Simulation summary

Crystal	Space group	Functional	Remark	Static dielectric constant κ	lab value
orthorhombic cesium lead bromide	#62	DFT-PBE	-	28.0	static permittivity = 20.5 (MHz dielectric measurement)
zinc-blende boron phosphide	-	PBE0	-	8.3	static permittivity = 11
Ca2MgSi2O7	P-421m	PBE0	-	11.6	static permittivity = 7.97 (along c, two-terminal capacitance at 1 MHz)
CdCl2-type CoCl2	R-3m	r2SCAN, with HSE06's ε∞	-	5.2	-
MgTe₂O₅	#60	PBE0	-	14.0	static permittivity = 10.5 (ceramic, at 5.3 GHz)
LiAl(PO4)(OH)	P-1	r2SCAN+rVV10	-	6.8	-
hexagonal perovskite Ba₅Ta₄O₁₅	-	r2SCANh	-	37.4	static permittivity = 30.2 (powder, microwave dielectric resonator)
CoNb2O6	Pbcn	PBE+D3	D3 may have made this false	29.7	static permittivity = 20.5 (ceramic, at microwave frequency)
Gd211	#62	DFT-PBE	-	26.0	static permittivity = 16 (at 11.05 GHz)
barium tetratitanate	#59	r2SCANh	-	42.8	static permittivity = 37 (at 10 GHz)
rock-salt lead selenide	#225	HSE06+D3	-	130.0	static permittivity = 227 (rock-salt)
B1 lithium fluoride	-	DFT-PBEsol	-	9.4	static permittivity = 8.9
monoclinic gallium(III) oxide	-	DFT-HSE06	-	10.8	static permittivity = 10 (approximate)
siderite (iron carbonate)	-	B3LYP	-	8.2	static permittivity = 6.78 (siderite, natural mineral)
lead(II) oxide	#129	HSEsol	-	14.4	static permittivity = 25.9 (tetragonal)
perovskite KMgF3	Pm-3m	PBE+D3	-	6.7	static permittivity = 5.39 (single crystal, infrared reflectivity at room temperature)
sodium molybdate	#227	DFT-PBE	-	6.8	static permittivity = 4.1 (ceramic, microwave, 13.394 GHz)
wurtzite CdSe	P63mc	r2SCAN+D4	-	9.7	static permittivity = 9.53 (single crystal, 300 K, component for shear acoustic mode)
LiBa₄Ta₃O₁₂	#186	PBE+D3	-	40.4	LiBa4Ta3O12 (8H): static permittivity = 28 (polycrystal, 298 K)
BiSbTeSe₂	#160	r2SCAN+D3	-	77.0	BiSbTeSe2 (alloy, R-3m): static permittivity = 200 (in the basal plane, Drude-Lorentz fit of far-infrared reflectivity)
orthoferrite TbFeO₃	-	revPBE	-	54.1	static permittivity = 21.7 (orthorhombic perovskite, single crystal, along c, 300 K, infrared reflectivity fit)
rutile zinc fluoride	-	r2SCANh	-	7.3	-
zircon-type yttrium orthovanadate	-	r2SCAN0	-	10.6	static permittivity = 9.9 (polycrystal, microwave dielectric measurement)
rock-salt AgBr	Fm-3m	revPBE	-	24.3	static permittivity = 12.4 (bromirite)
B3 aluminum arsenide	-	r2SCAN+D4	-	10.1	static permittivity = 10.06 (300 K, derived from the measured refractive index)
ZrSiO4	I41/amd	RPBE	-	14.6	static permittivity = 12 (zircon, ceramic, approximate value)
tetragonal cadmium diphosphide	-	DFT-HSE06	-	9.9	-
NiO	Fm-3m	BLYP	-	29.2	static permittivity = 11.9 (298 K)
zincospiroffite (Zn₂Te₃O₈)	-	DFT-r2SCAN	-	17.0	static permittivity = 16.2 (monoclinic, ceramic, microwave)
delafossite CuAlO2	R-3m	BLYP	-	9.5	static permittivity = 9.3 (single crystal, in the basal plane, infrared reflectance and fringe fit)
trirutile zinc tantalate	-	B3LYP	-	43.4	ZnTa2O6 (Pbcn): static permittivity = 38 (ceramic, microwave frequency)
orthoferrite ytterbium ferrite	-	HSEsol	-	26.7	-